Calculated properties

When RbCsClI in Cmm2 is calculated with PET-OMAD-S (machine-learned potential), the volume is 37.3 Å³ per atom.

We ran r2SCAN on Pb7NaK in P3m1 and found that its volume is 34.4 Å³ per atom.

When CdCl2 in R-3m is calculated with MACE-MPA-0+D3(BJ) (machine-learned potential), the volume is 24.7 Å³ per atom. Experiment gives it a volume of 24.94 Å³/atom (diffraction).

We ran SevenNet-l3i5 (machine-learned potential) on ZnMg5O6 in P31m and found that its volume is 12.3 Å³ per atom.

When hcp Ag in P63/mmc is calculated with PBEsol, the volume is 16.7 Å³ per atom. In the lab, it shows a volume of 17.81 Å³/atom (diffraction).

When HfSnSiGeO8 in Cm is calculated with PBE, the volume is 12.0 Å³ per atom.

We ran PBE on zinc-blende CdS and found that its volume is 26.1 Å³ per atom. Measurements on it find a volume of 24.81 Å³/atom (diffraction).

When Nb2LiNaO6 in R3 is calculated with PBEsol, the volume is 11.9 Å³ per atom.